Formula  Space group  measured  Theory  Remark  Result
byströmite (magnesium antimonate)  -  band gap 4.05 eV (powder, UV-vis diffuse reflectance)  HSE06  -  theoretical min. direct gap 3.20 eV
orthorhombic SnS (tin monosulfide)  No. 40  SnS (Pnma): band gap 1.1 eV  HSE06 with spin-orbit coupling  -  theoretical VBM–CBM gap 0.6 eV
orthorhombic MnRuAs  No. 62  MnRuAs (P-62m): volume 14.76 Å³/atom (diffraction)  r2SCAN  -  average volume per atom 15 Å^3/atom
Cs2Au3  Immm  -  r²SCAN+rVV10  -  hyperbolic bandwidth 0.41 eV; C* 4; lightness L* 64; color coordinate a* 4; yellowness (b*) -2; minimum plasma frequency over polarization directions 1.37 eV
β′-AgZn  -  -  PBEsol  -  square-wire resistivity ρ (w = 8 nm, T = 300 K) 14.0 μΩ cm
monoclinic Tl₂C₂O₄ (thallium(I) oxalate)  No. 14  -  HSE06  -  theoretical min. direct gap 4.00 eV
orthorhombic ScB₃O₆  No. 72  -  r²SCAN+rVV10  -  average volume per atom 9 Å^3/atom
tetragonal CdZnTe₂  No. 115  -  r²SCAN+rVV10  -  average volume per atom 31 Å^3/atom
orthorhombic PrMgPdZn₃  No. 38  -  PBEsol  -  full-QHA α_V/3 at room temperature (PBEsol) 18.3 10⁻⁶/K; magnitude ratio of negative to positive mode contributions to the CTE at room temperature (PBEsol) 0.0 %; PBEsol-calculated average linear TEC mismatch with a 21 × 10⁻⁶ K⁻¹ target at room temperature 4.4 10⁻⁶/K
BeIn2Se4  I-42m  -  r2SCAN  -  magnetization M 0.0 μB/atom
monoclinic CaB₂N₂H₁₀ (calcium amidoborane)  No. 5  -  r²SCAN+rVV10  -  magnetization M 0.0 μB/atom
tetragonal Na₅LuW₄O₁₆  No. 88  -  r2SCAN  -  high-frequency dielectric constant 3.06; frequency of the lowest-lying optic mode at the zone centre 55 cm⁻¹; wavenumber of the highest vibrational mode at the Brillouin zone center with TO–LO splitting 956 cm⁻¹
orthorhombic ScOF (scandium oxyfluoride)  No. 59  -  r²SCAN+rVV10  -  frequency of the lowest-lying optic mode at the zone centre -88 cm⁻¹; wavenumber of the highest vibrational mode at the Brillouin zone center with TO–LO splitting 769 cm⁻¹
monoclinic KNa₂Al₃F₁₂  No. 5  -  r2SCAN  without LO-TO splitting  highest optical phonon frequency at Γ 711 cm⁻¹
NaSrTi2VSiO10  C2  -  r2SCAN  -  average volume per atom 12 Å^3/atom
rhombohedral CsRh₃PbS₂  No. 166  -  r2SCAN  -  crystallographic density D_x 6.36 g/cm3; formation energy with respect to competing phases 140 meV/atom; E_coh per atom 4.13 eV atom⁻¹; Fermi-level density of states 0.59 per eV per atom
cubic Zr₃InC  No. 221  -  r2SCAN  -  hyperbolic bandwidth 0.00 eV; C* 11; lightness L* 76; color coordinate a* -1; yellowness (b*) -11; minimum plasma frequency over polarization directions 3.26 eV
hexagonal CsZnAs  No. 194  -  r2SCAN  -  clamped-ion permittivity ε_∞ computed with the r2SCAN functional 8.40
monoclinic LiInGeTe₄  No. 7  -  HSE06  -  theoretical min. direct gap 1.67 eV
cubic elpasolite Cs₂KInCl₆  -  -  rev-vdW-DF2  -  average volume per atom 32 Å^3/atom
cubic LiPd₂Be  No. 225  -  r2SCAN  -  resistivity ρ at 300 K 4 μΩ cm
monoclinic TlC₂O₂  No. 12  -  HSE06, on the structure from r²SCAN  -  optical dielectric constant ε_∞ calculated with HSE06 3.08
cubic AgSbO₃ (silver antimonate)  No. 227  volume 13.44 Å³/atom (298 K, diffraction)  r2SCAN  -  average volume per atom 14 Å^3/atom
LuMg2Zn4  I4/mmm  -  r2SCAN  -  crystallographic density D_x 6.48 g/cm3; formation energy with respect to competing phases 55 meV/atom; E_coh per atom 2.15 eV atom⁻¹; Fermi-level density of states 0.30 per eV per atom